First-principles data

MgTiO3 (space group R3m, No. 160) by rigid-ion Morse (force field) (remark: without LO-TO splitting) → ω_max(Γ) 788 cm^-1; vs experiment: MgTiO3 (R-3): highest zone-centre phonon 714 cm⁻¹ (powder, 293 K, Raman spectroscopy)
HfCu (space group R-3m, No. 166) by PW91 (remark: doubtful: it includes the strain energy of another functional's geometry) → E_form 0.15 eV atom⁻¹
CoPtPdNi (space group Cmmm, No. 65), +0.5% uniaxial strain along [001] by GGA-PBE → magnetization M 0.80 μ_B/atom
In3Ga4Sb2As5 (space group R3m, No. 160) by PET-OMAD-S (machine-learned potential) → single-crystal elastic constant C44 23.49 GPa, Poisson's ratio νH in the Hill approximation 0.284, empirical Vickers hardness estimate 3.933 GPa, aggregate compressional wave velocity VP 3.963 km s⁻¹, polycrystalline transverse sound velocity 2.176 km s⁻¹, θD from elastic constants 241.4 K
ordered Hf0.5Zr0.5O2 (space group P-4m2, No. 115) by LDA (remark: doubtful: it includes the strain energy of another functional's geometry) → E_form -3.92 eV atom⁻¹
ZrPtS2Se2, 2D sheet, +3% uniaxial strain along a shortest lattice vector by PET-OMAD-S (machine-learned potential) → elastic strain energy 6.719 meV/atom, 2D uniaxial stress σ (positive in tension) 2.014 N/m
Co2PtNiSi4 (space group Pm), -0.5% biaxial strain in the (001) plane by WC → density of states N(E) averaged over approximately EF ± 0.2 eV 0.255 states/eV per atom
EuCo6Ga6 (space group P6/mmm) by PBE+U → maximum spin magnetic moment on a single atom 6.700 Bohr magnetons
ordered Si0.5Ge0.5 (space group R-3m, No. 166), +2% biaxial strain in the (0001) plane, other dimensions held by SevenNet-l3i5 (machine-learned potential) → lowest zone-center optical phonon frequency (negative if imaginary) 107.2 cm^-1
Ge3SiO8 (space group Cmmm), +0.5% biaxial strain in the (100) plane by GGA-PBE → εs 15.0
TaPBr (space group P-6m2, No. 187) by r²SCAN (remark: doubtful: it includes the strain energy of another functional's geometry) → E_form -0.31 eV atom⁻¹
ordered W0.5Mo0.5STe (space group Cm, No. 8), +1.5% biaxial strain in the (100) plane by r2SCAN+D3(BJ) → calculated lowest direct band-gap energy E_dir 1.119 eV
Sr2TiBiO6 (space group P4/mmm), on the lattice of Sr2TiTaO6 by GGA-PBE → density of states N(E) averaged over approximately EF ± 0.2 eV 0.084 states/eV per atom
BaGeSi3O9 (space group P-6c2) by HSEsol → calculated band-gap energy 5.65 eV
NbCo3 (space group Pm-3m), on the lattice of NbZn3 by GGA-PBEsol → single-crystal elastic constant C12 50.75 GPa, single-crystal elastic constant C44 74.35 GPa, maximum spin magnetic moment on a single atom 0.812 Bohr magnetons, Poisson's ratio νH in the Hill approximation 0.206, aggregate compressional wave velocity VP 4.281 km s⁻¹, polycrystalline transverse sound velocity 2.606 km s⁻¹
Al2PAs (space group R3m), +0.5% uniaxial strain along [0001] by MS2 → volume per atom 21.8 A^3/atom